[PBEsol+DMFT] Ti2Co (I4/mmm), at 4 GPa: calculated Eg = 0.00 eV; vs lab value: Ti2Co (Fd-3m) at ambient pressure: band gap 0 eV (a metal, no gap)
[DFT-r2SCAN] Cd2SrBr6 (P-62m): calculated Eg = 1.55 eV
[vdW-DF-C09] Pt3Rh (Pm-3m), at 6 GPa: calculated Eg = 0.00 eV
[AM05+U+SOC] ordered Mg0.5Zn0.5Hf0.5Ti0.5N2 (P2/m), +2.4% biaxial strain in the (001) plane, other dimensions held: calculated Eg = 0.69 eV
[DFT-r2SCAN] ordered Ga0.5Al0.5N (Pmmn), at 4 GPa: calculated Eg = 2.91 eV
[HSEsol] SrPdCuZn (R3m): calculated Eg = 0.00 eV
[WC] AuInS2 (R-3m): calculated Eg = 0.66 eV
[AM05] CaLaCd2Si2 (Imm2) (remark: doubtful: it relaxed to a cell whose proportions differ from the given one's by over 8%): calculated Eg = 0.00 eV
[DFT-r2SCAN] Co4Hf3V (Im-3m): calculated Eg = 0.00 eV
[AM05] calcium peroxide (CaO2) (Cmcm), -3% biaxial strain in the (001) plane: calculated Eg = 2.45 eV
[DFT-HSE06] Hg4SnPb3S4 (P3m1) (remark: doubtful: it relaxed to a cell whose proportions differ from the given one's by over 8%): calculated Eg = 1.00 eV
[HSE12s] Ti3Te (P63/mmc): calculated Eg = 0.00 eV
[DFT-HSE06] hafnium oxide (HfO2) (Pca21), at 2.5 GPa: calculated Eg = 6.08 eV; vs lab value: HfO2 (monoclinic, P21/c) at ambient pressure: band gap 6.0 eV (approximate)
[M06] Rb2VMnF6 (Fm-3m): calculated Eg = 4.13 eV
[HSE03] orthorhombic copper germanate (Pmma), +1% biaxial strain in the (001) plane, other dimensions held (remark: not the ground state): calculated Eg = 3.06 eV; vs lab value: unstrained CuGeO3 (Pmma): optical gap 3.5 eV (roughly, at an unstated temperature, from the absorption edge)
[DD-r²SCANH] bismuth antimonate (BiSbO4) (I41/a): calculated Eg = 4.38 eV
[WC] ordered YSc0.5In0.5N2 (Cmmm), -1.2% biaxial strain in the (001) plane: calculated Eg = 0.76 eV
[HSE12s] nickel germanide (NiGe) (P213): calculated Eg = 0.00 eV
[DFT (LDA)] AgIr2Cu (P4/mmm), on the lattice of RuIr2Cu: calculated Eg = 0.00 eV
[DFT-HSE06] lithium aluminum selenide (LiAlSe2) (I-42d): calculated Eg = 3.97 eV; vs lab value: LiAlSe2 (Pna21): band gap 3.6 eV (powder, optical band gap)
[DFT (LDA)] Ca2WO5 (C2): calculated Eg = 3.48 eV
[WC] ordered Sr1.5Ca0.5Ga (P4/mmm): calculated Eg = 0.00 eV
[DFT-r2SCAN] ordered BaScAs0.5P0.5 (Imma): calculated Eg = 0.00 eV
[DFT-HSE06] BaIn2O4 (Fd-3m), at 3 GPa: calculated Eg = 3.18 eV; vs lab value: BaIn2O4 (monoclinic, P21/c) at ambient pressure: band gap 2.8 eV (powder, diffuse reflectance)